Hf3Co2Zn3 (space group P31m, #157); LDA; average DOS within approximately ±0.4 eV of the Fermi level 0.673 states/eV per atom
Ti2V2CrC5 (space group R3m, #160), neutral vacancy on the carbon sublattice (v_C) (next to 3 Cr and 3 V), 40-atom cell; PBEsol; average outward displacement of the defect's nearest neighbors 0.104 Å; maximum change in position of a host atom 0.126 Å
CaZnSbH (space group R-3m); MACE-MPA-0 (machine-learned potential); elastic stiffness constant C44 33.60 GPa; Poisson's ratio (Hill) 0.213; polycrystalline longitudinal sound velocity 4.301 km/s; aggregate shear-wave velocity VS 2.596 km/s; Debye temperature from elastic constants 310.2 K
Mo10Si5P (space group C2, #5), neutral vacancy on the silicon sublattice (V_Si) (next to 10 Mo), 32-atom cell, from the pure elements; r2SCAN; formation enthalpy 2.85 eV
BaMgAg(100) (space group P4/nmm, #129), 9.4 Å film; r2SCAN; mean NN distance 3.023 Å; slab thickness between the outermost nuclei 7.184 Å; shortest interatomic distance d_min 2.806 Å
BaSr5N3H3 (space group P31m, #157); WC (remark: doubtful: it includes the strain energy of another functional's geometry); ΔEf -0.67 eV per atom
CaMg5Sc4 (space group P4/mmm, #123); LDA; average DOS within approximately ±0.4 eV of the Fermi level 1.111 states/eV per atom
Nb2Pd (space group Fmmm); r2SCAN; atomic volume 16.8 Å3/atom
Zr2VCN2(010) (space group Imm2, #44), 4.5 Å film; AM05; calculated bandgap energy 0.00 eV
IrRh2Co3Ni2 (space group C2/m, #12); BEEF-vdW (remark: doubtful: it includes the strain energy of another functional's geometry); mixing enthalpy with respect to I4/mmm IrRh2Ni5 and I4/mmm IrRh2Co5 -4.997 meV atom⁻¹
Pt5SSe4Te5 (space group P3m1), neutral Te vacancy (site 4 of 5), 45-atom cell; HISS; average DOS within approximately ±0.4 eV of the Fermi level 0.226 states/eV per atom
lacunar spinel V4GaSe8(001) (space group F-43m, #216), 10.0 Å film; HISS (remark: doubtful: the cells may differ in a second way, such as a distortion that only some of them made, so their differences needn't come from the stated change); calculated bandgap energy 1.35 eV; vs measured: bulk V4GaSe8 (cubic lacunar spinel, F-43m): band gap = 0.17 eV (single crystal, 300 K, infrared reflectivity)